Calculated properties

crystal & space group & case & method & remark & result & experiment \\
\hline
TlLuO2 & R-3m & - & DFT-r2SCAN & - & mh* (harmonic average over directions) 0.593 mₑ & - \\
Ge5SiN8 & Pm & +2% uniaxial strain along [001] & DFT-PBE & doubtful & mh* (harmonic average over directions) 5.234 mₑ & - \\
cubic perovskite TlGeI₃ & - & - & TPSS & - & mh* (harmonic average over directions) 0.042 mₑ & - \\
Sn₂HfS₆ & P-3m1 & (0001) in-plane biaxial strain of -3%, no out-of-plane cell relaxation & r2SCAN+D3(BJ) & - & mh* (harmonic average over directions) 0.390 mₑ; ΔE vs. the undeformed cell 24.77 meV/atom; half-trace of the in-plane stress tensor (compression negative) -6.094 GPa & - \\
ScInGa₂O₆ & P-3m1 & shear strain of +1.5% between the [0001] and [1-100] directions & DFT-PBE & - & mh* (harmonic average over directions) 2.157 mₑ; ΔE vs. the undeformed cell 0.777 meV/atom; shear stress component 1.409 GPa & - \\
Ga₃Al₃P₂As₄ & P3m1 & shear strain of +1.12% between the [1-100] and [0001] directions & DFT-PBE & - & mh* (harmonic average over directions) 0.207 mₑ & - \\
PtBrCl & Cc & (010) in-plane biaxial strain of +0.5% & rev-vdW-DF2 & doubtful & mh* (harmonic average over directions) 1.721 mₑ & - \\
ordered ScGa₀.₅Al₀.₅O₃ & P-6m2 & - & DFT-PBE & - & mh* (harmonic average over directions) 1.163 mₑ & - \\
ordered Ga₀.₅Al₀.₅As & P3m1 & P = 1.5 GPa & PBE+D4 & - & mh* (harmonic average over directions) 0.155 mₑ & - \\
MgCr2O4 & I41/amd & +3% biaxial strain in the (001) plane, other dimensions held & DFT-r2SCAN & - & mh* (harmonic average over directions) 2.324 mₑ; largest local spin magnetic moment μ_spin 2.863 Bohr magnetons; ΔE vs. the undeformed cell 23.13 meV/atom; half-trace of the in-plane stress tensor (compression negative) 11.61 GPa & unstrained MgCr2O4 (I41/amd): ordered moment = 2.08 μB (for Cr, neutron diffraction) \\
PbCdTe₂ & P3m1 & P = 2 GPa & DFT (LDA) & - & mh* (harmonic average over directions) 0.362 mₑ & - \\
ZrSnO₄ & Pnc2 & cell parameters taken from TiSnO₄ & DFT-r2SCAN & - & mh* (harmonic average over directions) 2.134 mₑ & - \\
SMoO₆ & P42₁2 & - & DFT-PBEsol & doubtful: the gap is so narrow that the bands may be inverted & mh* (harmonic average over directions) 0.435 mₑ & - \\
YSc₄InN₆ & C2/m & - & DFT (LDA) & - & mh* (harmonic average over directions) 0.468 mₑ & - \\
titanium(IV) oxide-II & Pbcn & [001] axis strained uniaxially by +0.5% & DFT (LDA) & - & mh* (harmonic average over directions) 1.417 mₑ; ΔE vs. the undeformed cell 0.180 meV/atom; uniaxial normal stress (compression negative) 1.392 GPa & unstrained TiO2 (anatase, I41/amd): hole mass = 0.8 m_e (298 K) \\
LiAgP₂S₆ & C2 & - & DFT-PBE & doubtful & mh* (harmonic average over directions) 1.013 mₑ & - \\